According to HISS, KHBr2 (space group #194) has a calculated widest band gap in the vicinity of the Fermi level of 6.019 eV and a calculated electronic gap between occupied and empty levels of 6.019 eV.
According to mBEEF, the Au(Pd) defect (next to 8 Pd and 4 Sc) in LaScPd6 (space group #123) (1 in 24) (remark: doubtful: it includes the strain energy of another functional's geometry) has an energy of substitution of -0.35 eV.
At the DFT (LDA) level, the P(Ga)^{0} defect (next to 4 P) in Ga6P4SbAs (space group #21) (48-atom cell, from the pure elements) (remark: doubtful: it includes the strain energy of another functional's geometry) shows a formation energy E_f of 2.44 eV.
According to DFT-HSE06, CaZn2TeO6 (space group R3) has a calculated widest band gap in the vicinity of the Fermi level of 3.937 eV and a calculated electronic gap between occupied and empty levels of 3.937 eV.
According to PBEsol+D3(BJ), Ge4Sn3Si3C6 (space group #8) has an electronic DOS in a window of about ±0.4 eV centered on the Fermi energy of 0.108 states/eV per atom.
According to DFT-HSE06, the V(W)^{0} defect in WRu4Al3 (space group #139) (32-atom cell) has an electronic DOS in a window of about ±0.4 eV centered on the Fermi energy of 0.468 states/eV per atom.
According to DFT-PBEsol, MgPbSe2 (space group C2/m) has a calculated VBM–CBM gap of 0.90 eV.
According to DFT-PBEsol, TiV2WN2 (space group #44) has a formation energy from the elements of -0.93 eV atom⁻¹.
According to DFT-PBEsol, the As(Te) defect in SnSTe (space group #109) (1 in 8) has an electronic DOS in a window of about ±0.4 eV centered on the Fermi energy of 0.341 states/eV per atom.
According to DFT-HSE06, arsenopyrite-type FeAsSe(010) surface (11.6 Å film) (remark: doubtful: it includes the strain energy of another functional's geometry) has a surface energy σ of 1.13 J m-2.
At the DFT-r2SCAN level, the (110) surface of Cu2HfS3 (space group C2/m) (10.8 Å film) shows a surface energy σ of 0.62 J m-2.
At the DFT-PBEsol level, Nb3Se12I (space group P4/mnc) (remark: doubtful: the gap is so narrow that the bands may be crossed or inverted) shows a calculated VBM–CBM gap of 0.09 eV. In experiments on Nb3Se12I (P4/mnc), the band gap is 0.2 eV (295 K, activated electrical transport).
At the DFT (LDA) level, the V(Ca)^{0} defect in Ca2MgZn3 (space group #194) (36-atom cell, from the pure elements) (remark: doubtful: it includes the strain energy of another functional's geometry) shows a formation energy E_f of 1.42 eV.
At the DFT-PBEsol level, a film with its surfaces parallel to the (001) planes of LaRuIn4 (about 15 Å thick (on the ordered crystal's own axes), with Sn for the outermost In) shows an electronic DOS in a window of about ±0.2 eV centered on the Fermi energy of 0.437 states/eV per atom.
According to MACE-MPA-0 (machine-learned potential), the (100) surface of Hf3NiGe2 (space group Pnma) (10.6 Å film) has a surface energy σ of 1.77 J m-2.
According to HISS, the Ta(Ca) defect in lakargiite (CaZrO3) (12.5% Ta) has a calculated widest band gap in the vicinity of the Fermi level of 4.171 eV, a calculated electronic gap between occupied and empty levels of 2.113 eV, a net spin magnetic moment per cell of 1 μB and a largest atomic spin magnetic moment of 0.489 μB.
According to DFT-r2SCAN, HfZrMoIr (space group #216) has a unit-cell parameter a of 6.563 Å, a ρ of 13.11 g/cm3, an average nearest-neighbor distance ⟨d_NN⟩ of 2.842 Å and an average distance between Mo and its 8 nearest neighbours of 2.842 Å.
According to DFT-PBEsol, U2Co2Sn(100) surface (space group #127) (7.2 Å film) has a magnetization M of 0.59 μB/atom.
According to DFT-r2SCAN, N substituting for O (next to 1 Ru) in Ba3Ru2BiO9 (space group P-3m1) (1 in 18) has an electronic DOS in a window of about ±0.4 eV centered on the Fermi energy of 0.544 states/eV per atom.
According to DFT-r2SCAN, the O(P) defect (site 3 of 5) in TaNb7P8 (space group #35) (6.25% O) has a unit-cell parameter a of 6.610 Å, a lattice constant b of 6.650 Å, a unit cell dimension c of 11.40 Å, a mean dopant–neighbour distance over the 6 closest atoms of 2.457 Å and a per-atom volume change ΔV/V_0 of -1.689 %.
According to HSEsol, Mg5Hf3(110) surface (space group #123) (8.8 Å film) has a vacuum work function of 3.72 eV.
At the DFT-PBEsol level, Cl substituting for O (6-fold site) in BaSr2MgSi2O8 (space group P-3m1) (1 in 24) shows a calculated widest band gap in the vicinity of the Fermi level of 2.936 eV and a calculated electronic gap between occupied and empty levels of 0.949 eV.
At the DFT-r2SCAN level, the Zn(Mn) defect in LaMnSiN (space group #129) (1 in 8) shows an energy of substitution of 0.08 eV.
At the DFT-PBEsol level, LaYBi (space group #129) shows a softest optical mode frequency at q = 0 (negative if unstable) of 51.29 cm-1.
According to DFT-r2SCAN, the Sc(Lu) defect in LuPt2Si2 (space group #129) (1 in 8) has an electronic DOS in a window of about ±0.4 eV centered on the Fermi energy of 0.415 states/eV per atom.
At the DFT-PBEsol level, a neutral Mo-on-W antisite (site 3 of 3) in W4Mo2C3 (space group Cm) (27-atom cell, from the pure elements) shows a formation energy E_f of -0.14 eV.
At the DFT-PBEsol level, Cs2AgCl7(010) surface (space group #139) (15.1 Å film) shows an ionization energy of 6.85 eV.
According to DFT-PBEsol, the V(Ga)^{0} defect (5-fold site) in Sr2Au4Ga3Al (space group #115) (30-atom cell) has an electronic DOS in a window of about ±0.4 eV centered on the Fermi energy of 0.454 states/eV per atom.
At the DFT-PBEsol level, LaZnIn (space group P63mc) shows an electronic DOS in a window of about ±0.4 eV centered on the Fermi energy of 0.396 states/eV per atom.
At the SCAN level, a neutral C interstitial in delafossite PdCoO2 (space group R-3m) (28-atom cell, from the pure elements) (remark: doubtful: it includes the strain energy of another functional's geometry) shows a formation energy E_f of 3.73 eV.
At the Hartree-Fock level, the P(Se) defect (site 4 of 4) in SnSSe (space group #156) (8.33% P) (remark: doubtful) shows a net spin magnetic moment per cell of 0.000 μB and a largest atomic spin magnetic moment of 0.000 μB.
At the mBEEF level, Zr substituting for V in B2 VRu (space group Pm-3m) (1 in 16) (remark: doubtful: it includes the strain energy of another functional's geometry) shows an energy of substitution of -0.13 eV.